{"formula": "GdRhTe(110)", "sg": "Pnma", "xc": "r²SCAN+rVV10", "γ_surf [J m⁻²]": 1.1}
{"formula": "Ca3MnFe12Ti16O48", "sg": "Cm", "xc": "r²SCAN+U", "mean atomic volume [Å³/atom]": 10}
{"formula": "Zr4Fe4Ge7(100)", "sg": "I4/mmm", "xc": "r²SCAN", "remark": "on the Ge side of (100), with the saddle 0.78 eV below the gas", "kinetic barrier to dissociative adsorption of H2O gas with the r2SCAN meta-GGA [eV]": 0.00}
{"formula": "Li3Mg5GeSb3", "sg": "R3m", "xc": "G0W0 from r²SCAN (with r²SCAN's spin-orbit coupling added)", "theoretical minimum direct band gap (G0W0+SOC) [eV]": 1.86, "theoretical Eg,dir − Eg (G0W0+SOC) [eV]": 0.50}
{"formula": "TiGeO3", "sg": "R-3", "xc": "r²SCAN", "density ρ [g/cm³]": 3.82, "energy relative to the most stable decomposition products [meV atom⁻¹]": 93, "cohesive energy Ec [eV/atom]": 5.85}
{"formula": "PbSi4Te4Se", "sg": "R3m", "xc": "vdW-DF-cx", "density ρ [g/cm³]": 5.95, "energy relative to the most stable decomposition products [meV atom⁻¹]": 179}
{"formula": "Y(CO3)2", "sg": "I-42d", "xc": "r²SCAN", "magnetic moment [μB/atom]": 0.1}
{"formula": "K2NiF4-type Sr2MoO4", "case": "compare: elements", "xc": "RPBE", "V_RPBE [Å³/atom]": 14.80, "formation energy computed using the RPBE functional [eV/atom]": -2.298, "maximum local magnetic moment (RPBE) [μB]": 0.76}
{"formula": "orthorhombic ErNiO3", "xc": "r²SCAN", "bulk elastic modulus [GPa]": 208}
{"formula": "Cd2Ge2AsP3", "sg": "C2", "case": "F_i", "xc": "the study of a defect (r²SCAN, against HSE06's band edges)", "formation energy of the defect with the Fermi level at mid-gap, under growth conditions that favour it [eV]": 1.43, "interstitial E_f at EF = Eg/2 (elemental chemical potential) [eV]": -2.11}
{"formula": "NaGeTaO5", "sg": "C2/c", "xc": "HSE", "mean atomic volume [Å³/atom]": 13, "measured": "volume = 12.75 Å³/atom (diffraction)"}
{"formula": "KLi2BN2", "sg": "I4/mmm", "xc": "r²SCAN", "bulk elastic modulus [GPa]": 60}
{"formula": "Tm2Ir2Cu", "sg": "Immm", "xc": "r²SCAN", "lowest energy change on exchanging the positions of two dissimilar atoms [eV]": 0.60}
{"formula": "α-Al2O3", "case": "Na_i", "xc": "r²SCAN", "remark": "may include the filling of a band", "Eb of one added Na atom [eV]": -7.33, "insertion voltage V_ins (one Na atom added) [V]": -7.33}
{"formula": "NiSnP", "sg": "Pbca", "case": "(100) surface, no spin", "xc": "r²SCAN", "γ_surf [J m⁻²]": 1.0}
{"formula": "LaMnAl11", "sg": "C2/m", "xc": "r²SCAN", "enthalpy of formation [eV/atom]": -0.2}